| Crystal | Space group | System | Functional | Remark | Result | experimental value |
|---|---|---|---|---|---|---|
| PtTl2F6 | P-3m1 | +3% [1-100] uniaxial strain | r2SCAN | - | theoretical smallest direct gap 2.665 eV | - |
| Li2SrGeSe4 | I-42m | at a pressure of 0.5 GPa | SCAN | - | volume 23.9 Å³/atom | - |
| FeRuPt4Ni4 | P4mm | - | WC | - | magnetic moment 0.62 μB/atom | - |
| Fe2Sn | P-3m1 | - | HSE06 | - | density of states within about 0.2 eV of the Fermi level 0.263 states/eV per atom; spin polarisation near the Fermi level -30.96 %; shear modulus (Hill average) 37.04 GPa; Young's modulus (Hill average) 98.86 GPa; elastic constant C11 198.3 GPa; elastic constant C12 66.26 GPa | - |
| Rb2PdPtO4 | Amm2 | +2.4% biaxial strain in the (100) plane | PBEsol | - | volume 22.3 Å³/atom | - |
| zinc germanium phosphide | Aem2 | - | HSE06 | - | theoretical band gap 0.89 eV | ZnGeP2 (chalcopyrite, I-42d): band gap 2.2 eV (298 K) |
| cesium bismuth telluride | C2/m | - | r2SCAN | - | volume 38.2 Å³/atom | volume 36.49 Å³/atom (293 K, diffraction) |
| BaAl2GeO6 | R-3 | - | PBEsol | - | hole mass (harmonic mean over directions) 1.878 m_e | - |
| Au6CdSb | Pmm2 | - | MS-PBEl | - | density of states within about 0.2 eV of the Fermi level 0.256 states/eV per atom | - |
| TiNbCo2Si4 | P-4m2 | - | PBEsol | - | formation energy -0.49 eV/atom | - |
| PtAgRu6 | P2/m | - | PBEsol | - | density 13.54 g/cm³; mean distance to the nearest neighbour 2.631 Å; lattice constant a 4.670 Å; lattice constant b 2.690 Å; lattice constant c 9.017 Å; β of the conventional cell 100.0 ° | - |
| Cd5ZnSe5Te | Pmm2 | - | Stillinger-Weber (force field) | - | volume 27.8 Å³/atom | - |
| MgLa2Co2 | Cmmm | +2.4% [001] uniaxial strain | r2SCAN | - | magnetic moment 0.39 μB/atom | - |
| LuAlB2O6 | R-3 | - | r2SCAN+D4 | - | theoretical smallest direct gap 6.506 eV | - |
| orthorhombic dinickel silicide | - | biaxial ε∥ = -1.5%, (100) plane | HSE06 | doubtful | energy relative to the unstrained cell 3.890 meV/atom | - |
| Fe5Co2Ni | R3m | - | PET-OMat-S (machine-learned potential) | - | elastic constant C44 64.02 GPa; Poisson's ratio (Hill average) 0.312; longitudinal speed of sound in a polycrystal 5.730 km/s; transverse speed of sound in a polycrystal 2.992 km/s; elastic Debye temperature 442.5 K | - |
| ordered Cd0.8Zn0.2O | R3m | at a pressure of 4 GPa | r2SCAN | - | change in volume -3.362 % | - |
| MoNb6Au | Amm2 | - | MS-PBEl | - | theoretical band gap 0.00 eV | - |
| delafossite YCuO2 | R-3m | - | PBEsol | doubtful | hole mass (harmonic mean over directions) 1.606 m_e | - |
| Rh2TiGe | Fm-3m | - | r2SCAN | - | formation energy -0.71 eV/atom | - |
| Cu2HgGeS4 | C2 | - | HSE06 | - | theoretical band gap 1.27 eV | Cu2HgGeS4 (high-temperature orthorhombic, Pmn21): band gap 1.6 eV |
| Ti4GaC2S | P-6m2 | - | HSEsol | - | volume 12.6 Å³/atom | - |
| C4H4N6Te5 | P21/c | - | rVV10 | doubtful | hole mass (harmonic mean over directions) 2.692 m_e | - |
| AgTl5 | I4/mcm | - | PET-OMat-S (machine-learned potential) | - | bulk modulus 25 GPa | - |
| CaAl2Se2S2 | P-4 | - | TASK | - | hole mass (harmonic mean over directions) 1.618 m_e | - |
| ZnHg4Se2Te3 | I-4m2 | - | SevenNet-l3i5 (machine-learned potential) | - | lowest optical phonon at the zone centre (negative if imaginary) 14.12 cm⁻¹ | - |
| Ga4Bi3Sb | I4mm | - | PBEsol | - | volume 25.3 Å³/atom | - |
| Mo3Co3Pt2 | Pmm2 | - | r2SCAN | - | density of states within about 0.2 eV of the Fermi level 0.809 states/eV per atom; spin polarisation near the Fermi level -25.44 %; largest spin moment on one atom 2.046 μB | - |
| ZnPbTe2 | P4/mmm | - | PET-OMAD-S (machine-learned potential) | - | lowest optical phonon at the zone centre (negative if imaginary) -72.63 cm⁻¹ | - |
| ordered InP0.875Sb0.125 | P-4m2 | - | PBEsol | - | volume 26.4 Å³/atom | - |
| CoPt2Cu2Al | Fmm2 | at a pressure of 12 GPa | LDA | - | density of states within about 0.2 eV of the Fermi level 0.793 states/eV per atom; spin polarisation near the Fermi level -21.78 %; largest spin moment on one atom 0.724 μB | - |
| FeAu2In | Pmmm | - | PBEsol | - | highest zone-centre vibration of the computed cell 177.9 cm⁻¹; Poisson's ratio (Hill average) 0.373; longitudinal speed of sound in a polycrystal 3.681 km/s; transverse speed of sound in a polycrystal 1.658 km/s; elastic Debye temperature 218.4 K | - |